Computed values

Bi2GeO5 [Cmc21] by GW (G0W0 from HSE06) → median ħω of optical transitions 8.554 eV
GaInSeTi6 [F-43m] by MACE-MPA-0+D3(BJ) (machine-learned potential) → bulk elastic modulus 123 GPa
CdTe6Zn5 [Cm] by r2SCAN meta-GGA → average volume per atom 30 A^3/atom
Ge2RuSc6(10-10) [P-62m], 18.7 Å film by HSE06 hybrid DFT → computed Eg 0.0 eV
Al2CN5Ti8 [P-3m1], gallium substituting for aluminum, 25% Ga by r2SCAN meta-GGA → unit-cell parameter a 2.994 Å, c 23.34 Å, average distance from the dopant site to its 12 nearest neighbors 2.881 Å, change in average atomic volume -0.206 %
Ag5Al9Cu [C2] by PET-OMAD-S (machine-learned potential) → bulk elastic modulus 98 GPa
Ag2Al2Ba(100) [I4/mmm], 4.4 Å film by r2SCAN meta-GGA → computed Eg 0.0 eV
CuPd4Si3Sr2 [P-4m2], gallium substituting for silicon (4-fold site), 1 in 12 by r2SCAN meta-GGA → energy of substitution -0.1 eV
monoclinic magnesium tungstate by HSEsol → computed widest band gap in the vicinity of the Fermi level 4.704 eV, computed E_gap (HOMO-LUMO) 4.704 eV; vs experiment: band gap = 4.06 eV (wolframite, monoclinic)
Bi3PdZr2 [P-4m2] by r2SCAN meta-GGA → average volume per atom 24 A^3/atom
AsLiO4Rb2 [Cmc2_1], nitrogen substituting for oxygen (site 3 of 3), 1 in 24 by HSE06 hybrid DFT → computed widest band gap in the vicinity of the Fermi level 2.745 eV, computed E_gap (HOMO-LUMO) 2.745 eV, net magnetic moment of the simulation cell (spin only) 1 Bohr magnetons, maximum atom-resolved spin moment 0.634 Bohr magnetons
LiSe2V(11-20) [R3m], 13.4 Å film by HSE06 hybrid DFT → computed Eg 1.0 eV
CMoV(11-20) [P3m1], 7.4 Å film by r2SCAN meta-GGA → electronic DOS in a window of about ±0.2 eV centered on the Fermi energy 0.824 states/eV per atom
SrAgBi [P63mc], (11-20) surface, 4.9 Å film by r2SCAN meta-GGA → ionisation energy 3.6 eV
CsO6Te2 [Fd-3m], neutral interstitial tellurium, 36-atom cell, from the pure elements by GGA-PBEsol → defect formation energy 2.2 eV
In2Rh [Fm-3m] by HISS → computed Eg 0.0 eV
LaNi4Si2 [I4/mcm] by OFR2 → computed Eg 0.0 eV
Sc2Zn3Al [P63/mmc], neutral Al-on-Sc antisite, 36-atom cell, from the pure elements by r2SCAN meta-GGA → defect formation energy 1.1 eV
SeSi2 [Cmcm], nanosheet, 2 layers by mTASK → computed Eg 0.8 eV
AgBiSTe [P4/nmm], (100) surface, 9.4 Å film by GGA-PBEsol → electron affinity 4.6 eV
ordered Li4Zn0.5Cd0.5N2 [P2/m] by DFT-LDA → directionally averaged hole effective mass (harmonic mean) 1.176 m₀
BNaO4Ti(100) [I-4], 7.4 Å film by r2SCAN meta-GGA → γ_surf 1.9 J/m²
La6CuSe5 [C2/m] by r2SCAN meta-GGA → shortest interatomic contact 3.005 Å
Zr2TiMo3N6 [P312], neutral Ti-on-Mo antisite (site 1 of 3), 36-atom cell, from the pure elements by r2SCAN+D3(BJ) → defect formation energy -2.5 eV